First-principles data

body-centered cubic K ((110)-plane biaxial strain: -2.4%, cell clamped out of plane) was studied in PBEsol, where its EPC constant λ equals 0.104 and its 300 K electron mean free path equals 47.69 nm. In experiments on unstrained K (Im-3m), the electron–phonon coupling constant is 0.11 (point-contact (transport-like) lambda, free-electron model, point-contact spectroscopy).
B2 ScAg (at p = 2.5 GPa) was studied in r²SCAN, where its EPC constant λ equals 0.369 and its 300 K electron mean free path equals 5.550 nm.
Within PBEsol, monoclinic CuAl5 intermetallic in P2/m (using the AgAl5 cell parameters) is found to have an EPC constant λ of 0.622 and a 300 K electron mean free path of 9.593 nm.
Within r²SCAN, B2 ScCd is found to have an EPC constant λ of 0.256 and a 300 K electron mean free path of 6.616 nm.
B2 ZrRu in Pm-3m was studied in r²SCAN, where its EPC constant λ equals 0.158 and its 300 K electron mean free path equals 35.27 nm.
Within r²SCAN, Ta in Im-3m (at 4.5 GPa) is found to have an EPC constant λ of 0.983 and a 300 K electron mean free path of 3.592 nm. Measurements on Ta (Im-3m) at ambient pressure find an electron–phonon coupling constant of 0.78 (inversion of superconducting tunnelling spectra).
Within PBEsol, NaCl-type LaSb (remark: doubtful) is found to have an EPC constant λ of 0.080 and a 300 K electron mean free path of 27.42 nm.
Within PBEsol, hexagonal AlHfC2 (aluminum hafnium carbide) in P-6m2 (remark: doubtful) is found to have an EPC constant λ of 0.748.
B2 TiRu in Pm-3m was studied in PBEsol, where its EPC constant λ equals 0.140 and its 300 K electron mean free path equals 34.11 nm.
Within PBEsol, cubic PtCu3 intermetallic in Pm-3m (at p = 12 GPa) (remark: doubtful) is found to have an EPC constant λ of 0.132 and a 300 K electron mean free path of 31.03 nm.
cubic NiWMoAl intermetallic in F-43m was studied in r²SCAN (remark: doubtful: a missing or small moment may come from starting with too little spin, or none), where its EPC constant λ equals 0.358 and its 300 K electron mean free path equals 4.293 nm.
Within PBEsol, Nb3Ag in Cmmm is found to have an EPC constant λ of 0.470 and a 300 K electron mean free path of 6.492 nm.
Within PBEsol, gamma-TiAl in P4/mmm (uniaxial strain ε = -1% along [110]) is found to have an EPC constant λ of 0.458 and a 300 K electron mean free path of 4.954 nm.
cubic Ti4CN3 in Pm-3m was studied in r²SCAN, where its EPC constant λ equals 0.590 and its 300 K electron mean free path equals 4.683 nm.
cubic TaC (at p = 15 GPa) was studied in PBEsol, where its EPC constant λ equals 0.675 and its 300 K electron mean free path equals 5.738 nm. Experimentally, TaC (Fm-3m) at ambient pressure has an electron–phonon coupling constant of 0.62.
rhombohedral Li3In2 intermetallic in R-3m (under +3% shear between [1-100] and [0001]) was studied in PBEsol, where its EPC constant λ equals 0.316 and its 300 K electron mean free path equals 14.79 nm.
YCu in Pm-3m was studied in r²SCAN, where its EPC constant λ equals 0.412 and its 300 K electron mean free path equals 6.340 nm.
inverse perovskite La3InN was studied in r²SCAN, where its EPC constant λ equals 0.330 and its 300 K electron mean free path equals 6.705 nm.
rock-salt LaTe in Fm-3m (at 4.5 GPa) was studied in PBEsol (remark: doubtful), where its EPC constant λ equals 0.436.
hexagonal TaP (tantalum phosphide) in P6_3/mmc (using the VP cell parameters) was studied in PBEsol (remark: doubtful), where its EPC constant λ equals 0.260.
Cu3Au-type HfIr3 was studied in PBEsol, where its EPC constant λ equals 0.381 and its 300 K electron mean free path equals 9.531 nm.
B2 ScCu was studied in r²SCAN, where its EPC constant λ equals 0.464 and its 300 K electron mean free path equals 4.399 nm.
Within PBEsol, B1 ZrN (uniaxial strain ∥ [110]: +1.5%, transverse dimensions constant) is found to have an EPC constant λ of 0.717 and a 300 K electron mean free path of 5.716 nm. Experiment gives unstrained ZrN (Fm-3m) an electron–phonon coupling constant of 0.67.
Within PBEsol, Mo in Im-3m is found to have an EPC constant λ of 0.431 and a 300 K electron mean free path of 12.68 nm. In experiments on Mo (Im-3m), the electron–phonon coupling constant is 0.41 (bcc, by McMillan's formula, Coulomb pseudopotential taken as 0.13).